With r²SCAN, we obtain for LaHf2F11 in Ibam a hull distance of 8 meV per atom, a cohesive energy Ec of 6.07 eV atom⁻¹, a density of 5.37 g/cm^3 and a formation energy E_f calculated with spin–orbit coupling (SOC) of -4.188 eV atom⁻¹.

With r²SCAN, we obtain for Ru₅AuGa₆ in #71 an imaginary part of the interband dielectric function at 0.5 eV of 90, an imaginary part of the interband dielectric function at 0.75 eV of 34, an imaginary part of the interband dielectric function at 1 eV of 18, an imaginary part of the interband dielectric function at 1.25 eV of 14, an imaginary part of the interband dielectric function at 1.5 eV of 12 and an imaginary part of the interband dielectric function at 2 eV of 15.

With r²SCAN, we obtain for Sc₄Ir₅In in #123 an unscreened Drude plasma frequency ħω_p of 2.33 eV, a minimum unscreened ħω_p over polarizations of 0.89 eV, a lowest plasmon energy of 13.11 eV, a negative of the ratio of the real to the imaginary part of the permittivity at 633 nm of 0.34, a solar absorptivity of the opaque material of 41 % and a visible transmittance T_vis at a film thickness of 10 nm of 34 %.

Calculations on ZrNi6Si4 in P-6m2 with r²SCAN yield a PDOS(EF) of zirconium 4d orbitals per eV per atom of Zr of 1.47, a PDOS(EF) of nickel 3d orbitals per eV per atom of Ni of 0.75 and a PDOS(EF) of silicon 3p orbitals per eV per atom of Si of 0.31.

Calculations on diopside (calcium magnesium metasilicate) with r²SCAN yield an electric field gradient (EFG) Vzz at calcium nuclei of 4.26 ×10²¹ V/m², a ηQ(Ca) of 0.68, a modulus of the calcium nuclear quadrupole coupling e²Qq/h of 4.20 MHz, a highest zero-field quadrupole resonance frequency of the Ca nuclei of 0.857 MHz, an electric field gradient (EFG) Vzz at magnesium nuclei of 0.35 ×10²¹ V/m² and a ηQ(Mg) of 0.85. Experiment gives it a field gradient asymmetry of 0.75 (for Mg, by magic-angle-spinning NMR, on a powder).

With r²SCAN, we obtain for cubic double perovskite barium yttrium tantalate a ⟨q_Bader⟩(Ba) of 1.59 e, a ⟨q_Bader⟩(Y) of 2.21 e, a ⟨q_Bader⟩(Ta) of 3.00 e and a ⟨q_Bader⟩(O) of -1.40 e.

With r²SCAN, we obtain for YRhGe in Pnma an elastic constant C44 of 79.0 GPa, an elastic constant C55 of 58.9 GPa and an elastic constant C66 of 67.9 GPa.

Calculations on Ca₂BiO₂(AsO₄) in #36 with r²SCAN yield an elastic constant C11 of 137 GPa, an elastic constant C12 of 28.8 GPa, an elastic constant C13 of 53.9 GPa, an elastic constant C22 of 88.9 GPa, an elastic constant C23 of 53.3 GPa and an elastic constant C33 of 184 GPa.